First-principles data

- NbNiCuAl (space group P-6m2, No. 187): HISS average DOS within approximately ±0.2 eV of the Fermi level 0.286 states/eV per atom
- lithium selenogallate (space group I-42d, No. 122): SevenNet-0 (machine-learned potential) formation enthalpy -0.92 eV per atom
- AsOBr (space group P4/nmm): SevenNet-0+D3(BJ) (machine-learned potential) lowest zone-center optical phonon frequency (negative if imaginary) -41.11 1/cm
- β-cristobalite silicon(IV) oxide (space group I-42d, No. 122), under biaxial strain of +3% in the (100) plane: hybrid DFT (HSE06) calculated smallest direct gap 7.209 eV, energy relative to the unstrained structure 8.226 meV/atom, average in-plane normal stress (+ tensile, − compressive) 3.084 GPa; vs lab value: unstrained SiO2 (P42/mnm): optical gap 8.75 eV (single crystal, 290 K, optical absorption threshold)
- arsenic(III) selenide (space group P-3m1, No. 164), under biaxial strain of +1.6% in the (0001) plane: HSE06+D3 unit-cell parameter a 3.795 Å, c lattice constant 9.495 Å, theoretical density 5.422 g/cc, average nearest-neighbor distance ⟨d<sub>NN</sub>⟩ 2.648 Å, shortest Se nearest-neighbour distance 2.612 Å, longest Se–neighbour distance in the first coordination sphere 2.789 Å; vs lab value: unstrained As2Se3 (monoclinic, P21/c): density 4.85 g/cm³ (single crystal, 293 K)
- CsTlSnF6 (space group P312): DFT-PBEsol bulk modulus K 16 GPa
- VGeP (space group I4mm, No. 107): DFT (r2SCAN) formation enthalpy -0.30 eV per atom
- K<sub>3</sub>InNb<sub>2</sub>O<sub>8</sub> (space group P-3m1, No. 164): MACE-MPA-0 (machine-learned potential) formation enthalpy -2.32 eV per atom
- TiSn<sub>3</sub>S<sub>5</sub>Se<sub>3</sub> (space group P3m1, No. 156): M11 calculated E<sub>gap</sub> 4.89 eV
- chalcopyrite CuTlTe<sub>2</sub>: DFT (r2SCAN) unit-cell parameter a 6.307 Å, c lattice constant 12.65 Å, theoretical density 6.903 g/cc, average nearest-neighbor distance ⟨d<sub>NN</sub>⟩ 2.660 Å, shortest Te nearest-neighbour distance 2.576 Å, longest Te–neighbour distance in the first coordination sphere 2.576 Å
- NiSi<sub>2</sub>P<sub>3</sub> (space group Imm2, No. 44), [100] axis strained uniaxially by +1%: DFT-PBEsol (remark: without LO-TO splitting) highest optical phonon frequency at Γ 505 1/cm
- CsRb<sub>2</sub>P (space group Fm-3m, No. 225): DFT-PBEsol c<sub>44</sub> 10.76 GPa, ν (Hill average) 0.300, polycrystalline P-wave velocity 2.546 km/s, v<sub>t</sub> (polycrystal) 1.360 km/s, Debye temperature Θ<sub>D</sub> from the average sound velocity 137.2 K